Simulation summary

Formula & Space group & Case & Functional & Remark & Result & lab value \\
\hline
W & Im-3m, No. 229 & (110) surface plane, t_film = 11.3 Å & PBE & - & surface energy per unit area 3.27 J/m^2 & W (Im-3m): mean surface energy 2.9 J/m² (crystal-vapor) \\
L12 Fe₃Pt & Pm-3m, No. 221 & neutral Pt-site vacancy (V_Pt), in the iron-rich limit, using a cell of 32 atoms & MACE-MPA-0 (machine-learned potential) & - & defect formation energy 2.40 eV & - \\
ZnSiN2 & P3m1 & (11-20) surface, 7.6 Å film & PW91 & - & E_vac − E_CBM 4.10 eV & - \\
rutile (TiO₂) & - & - & PBEsol & - & lattice parameter a 4.595 Å; lattice constant c 2.942 Å; mass per unit volume 4.270 g cm⁻³; mean nearest-neighbour (NN) spacing 1.944 Å; mean Ti–neighbor distance (6 nearest neighbors) 1.955 Å & a = 4.59, c = 2.96 Å (powder, X-ray diffraction), density 4260 kg/m³ (rutile, 298 K) \\
CdHgS2 & R3m & - & PET-OMat-S (machine-learned potential) & - & atomic volume 26.6 A^3/atom & - \\
TaCu & R-3m, No. 166 & - & PBE & - & atomic volume 15.8 A^3/atom & - \\
Ga₂Al₂NP₃ & Cm, No. 8 & - & PBE & - & atomic volume 17.9 A^3/atom & - \\
SnSi₅C₆ & P3m1, No. 156 & In at the Si position (In_Si) (site 5 of 5), site fraction 1/15 & PBE & - & lattice parameter a 3.200 Å; lattice constant c 15.81 Å; average distance from the dopant site to its 4 nearest neighbors 2.190 Å; relative change in mean atomic volume 2.342 % & - \\
Cs₄PF & Pmn2₁, No. 31 & (100) surface plane, t_film = 5.7 Å & PBEsol & - & mean nearest-neighbour (NN) spacing 2.856 Å; extent of the slab's atomic coordinates along the surface normal 4.128 Å; shortest interatomic distance d_min 2.672 Å & - \\
zincblende GaBi & F-43m, No. 216 & (110) surface plane, t_film = 9.0 Å & vdW-DF-cx & - & E_vac − E_CBM 3.81 eV & - \\
InSbSe₃ & R3m, No. 160 & ultrathin sheet, N = 2 layers & HSE06@PBE & doubtful & ionization energy 5.95 eV & - \\
CoFe & P-3m1, No. 164 & Ni at the Co position (Ni_Co), doped with 12.5% nickel and biaxially strained by +1.5% in the (0001) plane & PBEsol & not the ground state; doubtful: the cells may be in different spin or electronic states, so their differences needn't come from the stated change & DOS near EF (about ±0.4 eV) 1.366 states/eV per atom; spin polarisation near the Fermi level 4.00 %; net magnetic moment of the simulation cell (spin only) 10.66 Bohr magnetons; maximum local spin moment 1.410 Bohr magnetons & - \\
WMo2S6 & - & neutral W-on-Mo antisite in a sheet, 36-atom cell & LDA & - & ionization energy 6.16 eV & - \\
Co & Fm-3m, No. 225 & (111) surface plane, t_film = 12.2 Å & PBE & - & surface energy per unit area 2.06 J/m^2 & Co (Fm-3m): mean surface energy 2.282 J/m² (high temperature, near melting point) \\
Cd2Hg3ZnTe6 & Cm & - & LDA & - & mean Cd–neighbor distance (4 nearest neighbors) 2.773 Å & - \\
TiSiC2 & P3m1 & neutral C vacancy (next to 3 Si and 1 Ti), under -1.5% of biaxial strain in the (0001) plane (on the ordered crystal's own axes), 32-atom cell, from the pure elements & PBEsol & - & defect formation energy 1.82 eV & - \\
Ag6AlIn5O12 & P-31m & - & PBEsol & - & formation energy referenced to the P63/mmc phases of AgInO₂ and AgAlO₂ 20.25 meV per atom & - \\
H16As3PF4 & Cm & - & r²SCAN+D3(BJ)-ATM & doubtful: it includes the strain energy of another functional's geometry & formation energy referenced to the P63mc phases of H₄PF and H₄AsF 0.129 meV per atom & - \\
Nb4Ta2C3 & C2/m & - & AM05 & doubtful: it includes the strain energy of another functional's geometry & E_form -0.60 eV/atom & - \\
NbWS₂Se₂ & P-6m2, No. 187 & neutral S-site vacancy (V_S), 24-atom supercell, elemental reference states & PET-OMat-S (machine-learned potential) & doubtful: it includes the strain energy of another functional's geometry & defect formation energy 2.56 eV & - \\
NaIn₂ & P6/mmm, No. 191 & neutral B interstitial (Bᵢ), 36-atom supercell & WC & - & DOS near EF (about ±0.4 eV) 0.400 states/eV per atom & - \\
LaRhGe₃ & I4mm, No. 107 & - & PET-OMat-S (machine-learned potential) & - & E_form -0.76 eV/atom & - \\
GaAl₄AsP₄ & I-4, No. 82 & - & SevenNet-l3i5+D3(BJ) (machine-learned potential) & - & bulk modulus B 90 GPa & - \\
SiCO₄ & C222₁, No. 20 & (110) surface plane, t_film = 9.0 Å & PBE+D3 & - & ionization energy 9.03 eV & - \\